Simulation summary

cesium dibromoiodide (CsIBr2) (R-3m, #166) was studied in r2SCAN+rVV10, where its computed least direct gap equals 2.36 eV.

MoNbNaO6 (P21, #4) was studied in r2SCANh, where its computed least direct gap equals 3.45 eV and its density equals 4.53 g/cm³.

Hf(CN2)2 (P2/m) was studied in r2SCAN+D4, where its computed least direct gap equals 1.65 eV.

W3MgNa4O12 (Cc, #9) was studied in HSE06 hybrid DFT, where its computed least direct gap equals 6.16 eV.

Zr3Y2O9 (P1, #1) was studied in HSE06 hybrid DFT, where its computed least direct gap equals 5.78 eV and its density equals 5.66 g/cm³.

Within HSE06 hybrid DFT, Al2NaKH8 (R-3m, #166) is found to have a computed least direct gap of 6.29 eV.

Within HSE06 hybrid DFT, KSn3As3 (Pnma) is found to have a computed least direct gap of 1.10 eV.

Tl2SbF5 (I4mm) was studied in vdW-DF-cx, where its computed least direct gap equals 3.54 eV.

KCl3 (P-3c1) was studied in r2SCAN+rVV10, where its computed least direct gap equals 2.61 eV.

Within r2SCAN+rVV10, HfCs2Te3 (C2/m, #12) is found to have a computed least direct gap of 1.31 eV.

Na2Ti(BO3)2 (R-3) was studied in HSE06 hybrid DFT, where its computed least direct gap equals 4.69 eV.

In the lab, LuLa3Se6 (Pnnm) shows a band gap of 1.26 eV (powder, diffuse reflectance). Within HSE06 hybrid DFT, LuLa3Se6 (Pnnm, #58) is found to have a computed least direct gap of 1.01 eV.

CuBC4N4 (P-43m) was studied in HSE06 hybrid DFT, where its computed least direct gap equals 4.98 eV.

Measurements on ThO2 (Fm-3m) find a band gap of 5.5 eV (approximate). Within HSE06 hybrid DFT, thorium dioxide (ThO2) (Fm-3m, #225) is found to have a computed least direct gap of 6.22 eV.

hafnium germanate (HfGeO4) (I41/a, #88) was studied in HSE06 hybrid DFT, where its computed least direct gap equals 6.40 eV.

Sc3AsSe2Cl2 (Immm, #71) was studied in HSE06+D3, where its computed least direct gap equals 1.17 eV, its density equals 4.02 g/cm³ and its energy above competing phases equals 40 meV/atom.

Within HSE06 hybrid DFT, NbCuS2 (Pnma, #62) is found to have a computed least direct gap of 1.27 eV.

Within HSE06 hybrid DFT, AcBr2F (P63/mmc, #194) is found to have a computed least direct gap of 5.27 eV.

Within HSE06 hybrid DFT, Mg2Zn2Nb2O9 (P-3c1) is found to have a computed least direct gap of 4.46 eV.

Experimentally, SnCl2 (Pnma) has a band gap of 3.9 eV (300 K, diffuse reflectance). orthorhombic stannous chloride (Pnma, #62) was studied in HSE06 hybrid DFT, where its computed least direct gap equals 3.72 eV.

KLuZnSe3 (Cmcm) was studied in HSE06 hybrid DFT, where its computed least direct gap equals 3.12 eV, its density equals 5.23 g/cm³ and its energy above competing phases equals 15 meV/atom.

Within r2SCAN meta-GGA, titanium oxyfluoride (TiOF2) (C2, #5) is found to have a computed least direct gap of 2.93 eV.

Within HSE06 hybrid DFT, Hg2SbBr (Pmma, #51) is found to have a computed least direct gap of 1.06 eV.

Within HSE06 hybrid DFT, CdHgCs2Cl6 (Fm-3m, #225) is found to have a computed least direct gap of 1.74 eV.